DFT results

We ran DFT-PBEsol on Ti₄C₃ [R3m] (remark: doubtful) and found that its phonon-limited resistivity at 300 K is 92.7 μΩ cm.
As measured, unstrained Ti (P63/mmc) has a resistivity of 42 μΩ cm (293 K, handbook value). When alpha-Ti [P63/mmc] (-2.4% uniaxial strain along [1-100]) is calculated with DFT-PBEsol, the phonon-limited resistivity at 300 K is 52.8 μΩ cm.
We ran DFT (r2SCAN) on Ta₂NbSi₂ [P4/mbm] and found that its phonon-limited resistivity at 300 K is 45.4 μΩ cm.
When Sc₂IrNi₃ [R-3m] is calculated with DFT (r2SCAN), the phonon-limited resistivity at 300 K is 31.4 μΩ cm.
We ran DFT-PBEsol on ZrTiMoCu [F-43m] and found that its phonon-limited resistivity at 300 K is 20.7 μΩ cm.
When IrRhIn₂ [Pmmm] is calculated with DFT-PBEsol, the phonon-limited resistivity at 300 K is 6.6 μΩ cm.
When Ti₂CuPdGa₂ [P-6m2] is calculated with DFT-PBEsol, the phonon-limited resistivity at 300 K is 37.7 μΩ cm.
When VW [Pm-3m] is calculated with DFT (r2SCAN), the phonon-limited resistivity at 300 K is 7.9 μΩ cm.
When Ru3CdAl4 [Pmmm] is calculated with DFT (r2SCAN), the phonon-limited resistivity at 300 K is 9.4 μΩ cm.
As measured, Ti2AlC (P63/mmc) has a resistivity of 22.6 μΩ cm (298 K, electrical conductivity). We ran DFT-PBEsol on Ti₂AlC [R-3m] and found that its phonon-limited resistivity at 300 K is 15.5 μΩ cm.
We ran DFT-PBEsol on MgPtIn [F-43m] and found that its phonon-limited resistivity at 300 K is 6.4 μΩ cm.
We ran DFT (r2SCAN) on SrCuSn₃ [I4mm] (lattice parameters set to SrCuGe₃ values) and found that its phonon-limited resistivity at 300 K is 12.4 μΩ cm.
We ran DFT-PBEsol on TaRuNiCu [I-4m2] and found that its phonon-limited resistivity at 300 K is 18.7 μΩ cm.
When MgZr3Au2NiAl2 [Amm2] is calculated with DFT-PBEsol, the phonon-limited resistivity at 300 K is 94.5 μΩ cm.
We ran DFT-PBEsol on ordered Zr₀.₇₅Ti₀.₂₅Si [Pm] and found that its phonon-limited resistivity at 300 K is 20.9 μΩ cm.
When SrPd2Si2 [I4/mmm] is calculated with DFT (r2SCAN), the phonon-limited resistivity at 300 K is 23.3 μΩ cm.